According to r2SCAN, Al4GeO2(AsO4)4 [P1] has a volume of 13.7 Å³/atom.
According to r2SCAN+rVV10, monoclinic Tl2SnCl4F2 [#12] has a volume of 24.1 Å³/atom.
At the r2SCAN+rVV10 level, rhombohedral chromium(III) chloride [#148] shows a volume of 22.1 Å³/atom. Experimentally, CrCl3 (P3212) has a volume of 22.60 Å³/atom (diffraction).
According to r2SCAN, Sc2Mg2Rh7P6 [Pn-3m] has a volume of 14.5 Å³/atom.
At the r2SCAN+rVV10 level, rhombohedral Cd2Zr3Se8 [#166] shows a volume of 26.5 Å³/atom.
At the r2SCAN level, monoclinic K2CdThO4 [#10] shows a volume of 16.9 Å³/atom.
According to r2SCAN+rVV10, weberite-type cadmium pyroantimonate has a volume of 12.3 Å³/atom.
According to r2SCAN, trigonal EuCd2P2 [#164] has a volume of 23.1 Å³/atom.
At the r2SCAN level, monoclinic LaBi2SbO6 [#13] shows a volume of 18.2 Å³/atom.
According to r2SCAN, cubic Si(SeO3)2 [#205] has a volume of 12.2 Å³/atom.
According to r2SCAN+rVV10, monoclinic NbO2(NO3) [#11] has a volume of 13.2 Å³/atom.
At the r2SCAN level, monoclinic Sr2BiF [#14] shows a volume of 31.3 Å³/atom.
At the r2SCAN level, Ra2BaTiO5 [I4/mcm] shows a volume of 18.7 Å³/atom.
At the r2SCAN level, CaBe2Ge2-type PrNi2As2 shows a volume of 16.7 Å³/atom.
At the r2SCAN level, rhombohedral SrThN2 [#166] shows a volume of 18.3 Å³/atom.
At the r2SCAN level, YRuSi [P4/nmm] shows a volume of 19.2 Å³/atom.
According to PBE, L21 LaAu2In has a volume of 23.8 Å³/atom.
According to r2SCAN+rVV10, tetragonal sodium thioantimonate has a volume of 22.7 Å³/atom. As measured, it has a volume of 23.39 Å³/atom (diffraction).
At the r2SCAN level, cubic LuYPd2 [#225] shows a volume of 20.7 Å³/atom.
At the r2SCAN level, BaZnBr4 [Pnna] shows a volume of 33.5 Å³/atom.
According to r2SCAN, orthorhombic LaGaSb2 [#20] has a volume of 28.0 Å³/atom.
At the r2SCAN level, Ta3Ge4Si2 [C222] shows a volume of 15.5 Å³/atom.
According to HSE06+D3, monoclinic InIO5 [#12] has a volume of 14.2 Å³/atom.
According to r2SCAN, tetragonal LuZrPd2 [#123] has a volume of 19.4 Å³/atom.
At the rev-vdW-DF2 level, Te3I [R-3m] shows a volume of 34.3 Å³/atom.
According to HSE06+D3, tetragonal KLiO [#129] has a volume of 11.9 Å³/atom.
According to r2SCAN, Zr3Ru2CuSn3 [P-62m] has a volume of 18.7 Å³/atom.
At the r2SCAN level, monoclinic CrVO5 [#8] shows a volume of 12.9 Å³/atom.
At the r2SCAN level, LaFeGe3 [I4mm] shows a volume of 19.2 Å³/atom. Measurements on it find a volume of 19.01 Å³/atom (295 K, diffraction).
At the r2SCAN level, tetragonal Lu3Zr4Pd8 [#139] shows a volume of 18.9 Å³/atom.
According to r2SCAN, tetragonal TiV2Ru5Ge2 [#139] has a volume of 13.5 Å³/atom.
At the r2SCAN level, CeFeGe3 [I4mm] shows a volume of 18.6 Å³/atom.